DFT results

crystal  symmetry  case  functional  remark  work function Φ [eV]  expt.
TiVGe4  F222  (110) surface, 8.6 Å film  LDA  -  4.11  -
rock-salt TaC  Fm-3m  (001) surface plane, film thickness 6.7 Å  PBEsol  -  3.60  work function = 4.3 eV ((001) face, experiment quoted from Aizawa)
Ru4Cu3Al3  C2/m  (100) surface plane, film thickness 21.8 Å  LDA  -  4.10  -
TiSnSe  P3m1  (11-20) surface, 6.7 Å film  LDA  -  4.53  -
Y3Ag2  -  (100)-oriented slab, thickness ~8 Å, Cu replacing the outermost Ag atoms  LDA  -  3.49  -
ordered NiGe0.5Si0.5  Pmn2_1  (100) surface plane, film thickness 10.2 Å  PBE  -  4.67  -
Ca2CuO2Br2  I4/mmm  atomically thin sheet, 1 ML  r²SCAN+D3(BJ)  -  5.49  -
ordered Hf0.5Zr0.5RuSb  R3m  (11-20) surface plane, film thickness 6.6 Å  PBE  doubtful: the cell's symmetry or starting geometry may have kept it from a lower structure  3.66  -